First-principles data

Au5 Ga1 P1 (space group P4/mmm, No. 123) was studied in DFT (PBEsol), where its formation energy equals 0.04 eV per atom. In1 O6 Sn2 Ta1 (space group Fm-3m, No. 225) was studied in hybrid DFT (HSE06) (remark: doubtful: it includes the strain energy of another functional's geometry), where its formation energy equals -1.72 eV per atom. ordered Mg0.25Cd0.5Zn0.25O (space group Pmm2, No. 25) was studied in rev-vdW-DF2, where its formation energy equals -1.54 eV per atom. Within DFT (r2SCAN), CaUO4 (space group R-3m) is found to have a formation energy of -3.55 eV per atom. As measured, it has a formation enthalpy of -2002 kJ/mol. Within PET-OMat-S (machine-learned potential), Al1 Ca8 Cd1 Zn6 (space group Cmmm, No. 65) is found to have a formation energy of -0.25 eV per atom. Within DFT (r2SCAN), HgAlSbS (space group R3m) is found to have a formation energy of -0.36 eV per atom. ordered BaCuP0.5As0.5 (space group P-6m2, No. 187) was studied in DFT-LDA, where its formation energy equals -0.78 eV per atom. V7Ag (space group I4/mmm) was studied in MACE-MPA-0 (machine-learned potential), where its formation energy equals 0.15 eV per atom. Cd1 Cr1 Ga2 Rh4 (space group P4/mmm, No. 123) was studied in MS-PBEl (remark: doubtful: it includes the strain energy of another functional's geometry), where its formation energy equals -0.44 eV per atom. Au1 Sc1 Te2 (space group R-3m, No. 166) was studied in r2SCAN+SOC (remark: doubtful: it includes the strain energy of another functional's geometry), where its formation energy equals -0.65 eV per atom. ordered In0.375Ga0.625P0.875Sb0.125 (space group Pm, No. 6) was studied in LAK (remark: doubtful: it includes the strain energy of another functional's geometry), where its formation energy equals -0.40 eV per atom. Within optB88-vdW, O6 Pb1 Sr2 Zr1 (space group C2/m, No. 12) (remark: doubtful: it includes the strain energy of another functional's geometry) is found to have a formation energy of -2.84 eV per atom.